Computed values

According to DFT (r2SCAN), Ga4GeO7 (space group Pmn21, orthorhombic) has a bulk modulus B of 48 GPa.
At the DFT (r2SCAN) level, BaSrZrNbO6 (space group P4mm, tetragonal) shows a bulk modulus B of 173 GPa.
According to DFT (r2SCAN), SrGaP (space group Cmcm, orthorhombic) has a bulk modulus B of 55 GPa.
At the r²SCAN+rVV10 level, AlGeSe (space group R-3m, rhombohedral) shows a bulk modulus B of 38 GPa.
At the r²SCAN+rVV10 level, HoTi6Sn4 (space group R-3m, rhombohedral) shows a bulk modulus B of 105 GPa.
According to DFT (r2SCAN), Ca2Pd3Sb4 (space group I4/mmm, tetragonal) has a bulk modulus B of 64 GPa.
At the DFT (r2SCAN) level, RbLiZn2O3 (space group P42/mnm) shows a bulk modulus B of 82 GPa.
According to DFT (r2SCAN), GdMnO3 (space group Pnma) has a bulk modulus B of 164 GPa. Experimentally, it has a bulk modulus of 175 GPa (orthorhombic perovskite, 300 K, synchrotron powder XRD in DAC).